Simulation summary

AuSnSb in P4222; LDA; density of states N(E) averaged over approximately EF ± 0.4 eV: 0.385 states/eV per atom
Zr2MnS4 in Fd-3m, antiferromagnetic order between adjacent (001) planes; LDA; density of states N(E) averaged over approximately EF ± 0.4 eV: 0.567 states/eV per atom; maximum local spin moment: 3.608 Bohr magnetons
Zr2MoSn2Se10 in P3m1; rev-vdW-DF2; density of states N(E) averaged over approximately EF ± 0.4 eV: 0.306 states/eV per atom
Ti3V3MoCo in Fmm2; r²SCAN; density of states N(E) averaged over approximately EF ± 0.4 eV: 1.139 states/eV per atom; ΔE relative to the R-3 configuration: 7.929 meV per atom
Hf11Ru in Immm, under biaxial strain of -2.4% in the (010) plane; GGA-PBEsol; density of states N(E) averaged over approximately EF ± 0.4 eV: 1.056 states/eV per atom; strain-induced change in total energy: 7.294 meV per atom; average of the two in-plane principal stresses (tension taken as positive): -2.264 GPa
SnSiCo6Ge4 in P6/mmm; mBEEF (remark: doubtful); density of states N(E) averaged over approximately EF ± 0.4 eV: 0.363 states/eV per atom
Cu2C3S3 in P-1, at 12 GPa; LDA; density of states N(E) averaged over approximately EF ± 0.4 eV: 0.282 states/eV per atom
Sc6SnTe4S in C2/m; HSE; density of states N(E) averaged over approximately EF ± 0.4 eV: 0.439 states/eV per atom
Rh5CoAl6 in Cmmm; HSE12; density of states N(E) averaged over approximately EF ± 0.4 eV: 0.183 states/eV per atom
L10 NiFe in P4/mmm; LDA (remark: not the ground state); density of states N(E) averaged over approximately EF ± 0.4 eV: 1.306 states/eV per atom; maximum local spin moment: 2.236 Bohr magnetons [lab value: NiFe (alloy, Fm-3m): ordered moment = 2.6 μB (for Fe, neutron diffuse scattering)]
TaWS2Te2 in P3m1, under biaxial strain of -3.6% in the (0001) plane; HSE06+D3(BJ) (remark: doubtful: the average over energy may be far from the value at the Fermi level itself, and can even change the other way); density of states N(E) averaged over approximately EF ± 0.4 eV: 0.398 states/eV per atom
HfW4Se10 in P-3m1; LDA; density of states N(E) averaged over approximately EF ± 0.4 eV: 0.445 states/eV per atom